| Crystal | Symmetry | Method | Remark | Result | experiment |
|---|---|---|---|---|---|
| LaYCo2 | Pmc21 | r2SCAN | - | net magnetic moment μ 0.0 Bohr magnetons per atom | - |
| AgIn6Sn intermetallic | P-1 | r2SCAN | - | Ag–In nearest-neighbor distance 2.85 Å; In–Sn nearest-neighbor distance 3.00 Å | - |
| Ag3NpF8 (silver neptunium fluoride) | I4/mmm | r2SCAN | - | volume 14 Å³/atom | - |
| La5Ga2Bi intermetallic | I4/mcm | r2SCAN | - | bulk modulus B_0 42 GPa | - |
| MgTi4Rh5 intermetallic | P4/mmm | r2SCAN | - | average partial charge on magnesium by Bader partitioning 1.58 e; average partial charge on titanium by Bader partitioning 1.48 e; average partial charge on rhodium by Bader partitioning -1.50 e | - |
| Na3LiTi2Se6 | C2/m | r2SCAN + SOC | - | spin-splitting energy ΔE (VB) 0.00 meV; valence-band spin-splitting coefficient α 0.00 eV Å; conduction-band spin splitting 0.00 meV; conduction-band spin-splitting coefficient α 0.00 eV Å | - |
| Mg14NiGa | Amm2 | r2SCAN | - | volume 21 Å³/atom | - |
| Fr2Cu3NiF10 (francium copper nickel fluoride) | P-1 | HSE06 | - | magnitude of the largest Ni magnetic moment within atomic spheres 1.75 μ_B; magnitude of the largest Cu magnetic moment within atomic spheres 0.82 μ_B | - |
| C1 Ge2 V4 | Pbam | r2SCAN | - | interband imaginary permittivity ε″ at 3 eV 13; interband imaginary permittivity ε″ at 5 eV 12 | - |
| Bi3InO6 (bismuth indium oxide) | R-3 | r2SCAN | - | bulk modulus B_0 69 GPa | - |
| Ca2BiTaO6 (calcium bismuth tantalum oxide) | P21/m | r2SCAN | - | electron effective mass m* 0.79 m₀ | - |
| H6 O10 Rb2 S1 Te1 | P21/c | r2SCAN shifted to the HSE06 gap | - | static index of refraction (electronic only) 1.56; electronic contribution to the dielectric constant 2.45; optical constant n at 589 nm 1.58; birefringence in the long-wavelength limit 0.011; Δn(589 nm) 0.011; Abbe number 69 | - |
| CsRb2PuBr6 (cesium rubidium plutonium bromide) | P21/c | r2SCAN+U | - | VBM-referenced center of mass of the occupied Pu 5f partial DOS -0.56 eV; Br 4p orbital occupancy per atom 5.5; VBM-referenced center of mass of the occupied Br 4p partial DOS -1.89 eV | - |
| Mg4Pt2InGa | P-6m2 | r2SCAN | - | Pt 5d orbital occupancy per atom 9.2; occupied Pt 5d band center relative to the Fermi level -3.55 eV; In 5s orbital occupancy per atom 1.4; occupied In 5s band center relative to the Fermi level -6.08 eV; In 5p orbital occupancy per atom 3.0; occupied In 5p band center relative to the Fermi level -3.00 eV | - |
| SrRuO3 | P21/m | r2SCAN shifted to the HSE06 gap | - | calculated absorption onset relative to the band gap 0.21 eV; photon energy at which the direct absorption coefficient reaches 10 μm⁻¹ 2.85 eV; coefficient of direct absorption for 589 nm light 0.00 per μm; theoretical maximum power conversion efficiency of a 0.5 μm thick solar cell from direct absorption 8.4 % | - |
| VMnFeIr intermetallic | F-43m | r2SCAN | - | PDOS(E_F) of vanadium 3d orbitals per eV per atom of V 0.46; PDOS(E_F) of manganese 3d orbitals per eV per atom of Mn 0.18; PDOS(E_F) of iron 3d orbitals per eV per atom of Fe 0.40; PDOS(E_F) of iridium 5d orbitals per eV per atom of Ir 0.18 | - |
| Ba2Pt3RuO12 (barium platinum ruthenium oxide) | R-3m | r2SCAN | - | average spin moment per Ru atom including induced moments 1.73 μ_B | - |
| Y3PdGa3Si2 (yttrium palladium gallium silicide) | P-62m | r2SCAN | - | ħω_p 3.39 eV; rms Fermi velocity ⟨v_F²⟩^(1/2) 4.85 ×10⁵ m/s; interconnect figure of merit ρλ 22.2 ×10⁻¹⁶ Ω m²; ω_p,min 3.05 eV; maximum plasma energy ħω_p 3.55 eV; resistivity × MFP along the best axis 21.0 ×10⁻¹⁶ Ω m² | - |
| Ba2 N1 O3 P1 | Pnma | r2SCAN | - | elastic constant C44 32.4 GPa; elastic constant C55 44.6 GPa; elastic constant C66 47.2 GPa | - |
| Ta5WMn4 intermetallic | P4/mmm | r2SCAN | - | principal component of the electric field gradient at the tungsten site 13.5 ×10²¹ V/m²; W quadrupolar asymmetry parameter η_Q 0.00 | - |
| BeMnSe2 (beryllium manganese selenide) | I-42d | r2SCAN | - | ΔE_f -0.9 eV/atom | - |
| ScFe2Pt9 intermetallic | P4/mmm | r2SCAN | - | absolute local spin moment on Fe including SOC 3.61 μ_B | - |
| RaSr3Sn2 | Pmc21 | r2SCAN | - | ΔE_f -0.7 eV/atom | - |
| Ca2SiO4 (dicalcium silicate) | P21/m | r2SCAN | - | G 31.7 GPa; Young's modulus 84.1 GPa; Poisson ratio (ν) 0.33; density 3.15 g cm⁻³; K 74.5 GPa; universal anisotropy index A^U 3.6 | Ca2SiO4 (P21/c): bulk modulus 103 GPa (powder); Ca2SiO4 (orthorhombic): density 2.97 g/cm³ (second of two orthorhombic forms listed); Ca2SiO4 (phase not stated): Young's modulus 140 GPa |
| N1 P1 Sr2 Zn1 | P21/m | r2SCAN | - | elastic constant C44 35.3 GPa; elastic constant C55 32.4 GPa; elastic constant C66 36.8 GPa; elastic constant C15 3.5 GPa; elastic constant C25 1.4 GPa; elastic constant C35 8.9 GPa | - |
| K6V3Cl14 (potassium vanadium chloride) | P3 | HSE06 | - | calculated band gap 1.2 eV | - |
| NbBe3 intermetallic | R-3m | r2SCAN | - | bulk modulus B_0 159 GPa | - |
| Ni3Pt intermetallic | I4/mmm | r2SCAN | - | ħω_p 6.18 eV; rms Fermi velocity ⟨v_F²⟩^(1/2) 3.85 ×10⁵ m/s; interconnect figure of merit ρλ 6.47 ×10⁻¹⁶ Ω m²; ω_p,min 6.04 eV; maximum plasma energy ħω_p 6.24 eV; resistivity × MFP along the best axis 6.25 ×10⁻¹⁶ Ω m² | - |
| Rh2TiAl | I4/mmm | r2SCAN | - | electronic density of states at the Fermi level N(E_F) 0.31 per eV per atom | - |
| Y3CoGe7 (yttrium cobalt germanide) | Amm2 | r2SCAN | - | ΔE_f -0.6 eV/atom | - |
| Cs3PrY2Se6 (cesium praseodymium yttrium selenide) | C2/m | HSE06 | 4f levels left out | calculated direct band gap 3.01 eV | - |
| K3Ho2ScTe6 | C2/m | r2SCAN+rVV10 | - | Sc–Te nearest-neighbor distance 2.97 Å; Ho–Te nearest-neighbor distance 3.07 Å; K–Te nearest-neighbor distance 3.44 Å | - |